Within DFT (PBEsol), Ti2NbWCo8 in Pmm2 (-1% biaxial strain in the (010) plane) is found to have an atomic volume of 12 Å³ per atom.
Within DFT (PBE), G-phase Ti₆Ni₁₆Ge₇ is found to have an atomic volume of 13 Å³ per atom.
Within DFT (PBE), ordered In₀.₂₅Ga₀.₇₅P in #160 (uniaxial strain ε = -2.4% along [11̄00]) is found to have an atomic volume of 22 Å³ per atom.
BaSrHf₂O₆ in #123 (under biaxial strain of -1.5% in the (110) plane) was studied in PET-OMAD-S (machine-learned potential), where its atomic volume equals 14 Å³ per atom.
half-Heusler NiZnSb was studied in DFT (PBEsol), where its atomic volume equals 17 Å³ per atom.
Within DFT-LDA, greenockite (cadmium(II) sulfide) (under biaxial strain of -1.2% in the (0001) plane) is found to have an atomic volume of 23 Å³ per atom. As measured, unstrained CdS (P63mc) has a volume of 25.12 Å³/atom (diffraction).
Na₂SeO in #157 was studied in MACE-MPA-0 (machine-learned potential), where its atomic volume equals 20 Å³ per atom.
Within PET-OMat-S (machine-learned potential), ordered CoSi₀.₂₅Ge₀.₇₅ in #146 (under biaxial strain of +1% in the (0001) plane) is found to have an atomic volume of 12 Å³ per atom.
Zn6CN2Te in Pmn21 (+1.2% biaxial strain in the (100) plane) was studied in PET-MAD-S 1.6 (machine-learned potential), where its atomic volume equals 19 Å³ per atom.
CrAu₄ in #87 was studied in MACE-MPA-0 (machine-learned potential), where its atomic volume equals 18 Å³ per atom.
Within BLYP, K2NiF4-type barium orthostannate (under biaxial strain of -3% in the (110) plane) is found to have an atomic volume of 17 Å³ per atom. When unstrained Ba2SnO4 (I4/mmm) is measured, the volume is 16.17 Å³/atom (diffraction).
Within Stillinger-Weber (force field), Zn₇S₆Se in #44 is found to have an atomic volume of 20 Å³ per atom.
Within EAM (force field), Fe₆CoPt in #123 (under biaxial strain of +0.5% in the (001) plane) is found to have an atomic volume of 12 Å³ per atom.
CeMo₂CSi₂ in #123 was studied in MACE-MPA-0 (machine-learned potential), where its atomic volume equals 16 Å³ per atom.
ordered CdSe₀.₅S₀.₅ in #115 (under biaxial strain of +1.5% in the (001) plane) was studied in Stillinger-Weber (force field), where its atomic volume equals 27 Å³ per atom.
Within PW91, ordered Hf₀.₂₅Zr₀.₇₅S₂ in #115 is found to have an atomic volume of 21 Å³ per atom.
bcc iron was studied in DFT (PBEsol), where its atomic volume equals 11 Å³ per atom. Measurements on it find a volume of 11.84 Å³/atom (diffraction).
Within optB88-vdW, InAlC in #216 is found to have an atomic volume of 17 Å³ per atom.
RuCoNi2Si8 in P4mm (-3% biaxial strain in the (100) plane) was studied in DFT (PBEsol), where its atomic volume equals 13 Å³ per atom.
Ba₂OTe in #156 was studied in DFT (PBE), where its atomic volume equals 40 Å³ per atom. In experiments on Ba2OTe (P4/nmm), the volume is 31.49 Å³/atom (200 K, diffraction).
Ta₂VC₃ in #71 (under biaxial strain of -1.2% in the (100) plane) was studied in DFT (PBEsol), where its atomic volume equals 10 Å³ per atom.
Within DFT (PBE), GeSiO4 in Fmmm (at 6 GPa) is found to have an atomic volume of 19 Å³ per atom.
Pb₃Sn₂S₂Se₃ in #160 was studied in DFT (PBEsol), where its atomic volume equals 26 Å³ per atom.
Within MACE-MPA-0 (machine-learned potential), GeSi₄C₄Sn in #156 (under biaxial strain of +1% in the (101̄0) plane) is found to have an atomic volume of 14 Å³ per atom.